Computed values

[PET-OMat-S (machine-learned potential)] monoclinic Pb₂S₃SeSn₂ (space group Pm): Voigt–Reuss–Hill shear modulus = 12.78 GPa, modulus of elasticity (Hill average) = 34.28 GPa, Poisson's ratio (Hill) = 0.342, vL (polycrystal) = 2.889 km/s, S-wave velocity of the polycrystalline material = 1.417 km/s, θD from the mean sound velocity = 158.0 K
[r2SCANh] vacancy-ordered double perovskite cesium hafnium bromide (space group Fm-3m), started as I4/m: theoretical minimum direct band gap = 4.378 eV
[DD-PBE0] KAgF2 (space group P63/mmc), -1.5% biaxial strain in the (11-20) plane: theoretical minimum direct band gap = 6.355 eV
[DFT (PBEsol)] rhombohedral AlGaIn₂N₄ (space group R3m): formation energy = -0.4 eV per atom
[PET-OMat-S (machine-learned potential)] LiIn3As2Te2 (space group P-4m2): lowest optical phonon frequency at Γ (imaginary shown as negative) = 37.32 cm^-1
[DFT (r2SCAN)] tetragonal FGaO₄W (space group P4/nmm): cell volume per atom = 13 A^3/atom
[MACE-MPA-0 (machine-learned potential)] Ca2TaO3 (space group C2/m): highest Γ-point phonon frequency of the simulation cell = 426.6 cm^-1
[PET-OMat-S+D3(BJ) (machine-learned potential)] cubic Cd₃S₄Zn (space group P-43m): cell volume per atom = 24 A^3/atom
[M11] tetragonal aluminum arsenide (space group P4₂/mnm), -2.4% uniaxial strain along [110]: theoretical minimum direct band gap = 6.250 eV [experiment: unstrained AlAs (zinc blende, F-43m): smallest direct gap 3.03 eV (300 K)]
[DFT (LDA)] tetragonal Au₂Hf (space group I4/mmm): cell volume per atom = 17 A^3/atom
[DFT (r2SCAN)] B2 CoGa (space group Pm-3m), +4.5% shear strain between [001] and [110] (remark: without LO-TO splitting): maximum zone-center phonon frequency (no LO-TO splitting) = 275 cm^-1
[PET-OMat-S (machine-learned potential)] Ni5SiAs (space group P4/mmm), +0.5% uniaxial strain along [001]: cell volume per atom = 12 A^3/atom
[SevenNet-l3i5+D3(BJ) (machine-learned potential)] cubic BiK₂O₆Ta (space group Fm-3m): lowest optical phonon frequency at Γ (imaginary shown as negative) = 47.99 cm^-1
[optPBE-vdW] cubic CuMgPtSc (space group F-43m): formation energy = -0.7 eV per atom
[DFT (PBEsol)] tetragonal Al₄AsSb₃ (space group P-4m2) (remark: without LO-TO splitting): maximum zone-center phonon frequency (no LO-TO splitting) = 345 cm^-1
[N12] orthorhombic BCuTi (space group Cmcm): formation energy = -0.7 eV per atom
[rVV10] trigonal S₄Se₂Ti₃ (space group P3m1): formation energy = -1.3 eV per atom
[r2SCAN+rVV10] Zn6SeTe5 (space group Pmm2): cell volume per atom = 27 A^3/atom
[DFT (LDA)] trigonal CTaZr (space group P3m1): N(E) within ~0.2 eV of EF = 0.943 states/eV per atom, Fermi-surface average of vF = 2.898 10⁵ m/s
[hybrid DFT (HSE06)] cubic AlGeTa₆ (space group Pm-3): theoretical Eg = 0.0 eV
[vdW-DF-cx] monoclinic stannous bromide (space group C2/m): theoretical minimum direct band gap = 1.864 eV [experiment: SnBr2 (Pnma): band gap 3.4 eV (powder, 300 K, diffuse reflectance)]
[DFT (r2SCAN)] hexagonal O₂RbSc (space group P6₃/mmc), +1% uniaxial strain along [1-100]: lowest optical phonon frequency at Γ (imaginary shown as negative) = 69.58 cm^-1, average high-frequency dielectric constant = 3.764, directionally averaged long-wavelength refractive index = 1.940
[r2SCAN+rVV10] cubic Pt₃Rh (space group Pm-3m) (remark: doubtful): Fermi-surface average of vF = 3.246 10⁵ m/s
[DFT (r2SCAN)] Mg4ZnS3Se2 (space group R3m): density ρ = 2.957 g cm⁻³, average nearest-neighbor distance ⟨dNN⟩ = 2.442 Å, unit cell dimension a = 4.044 Å, c-axis length = 49.58 Å, mean distance between the magnesium site and the 4 closest atoms = 2.487 Å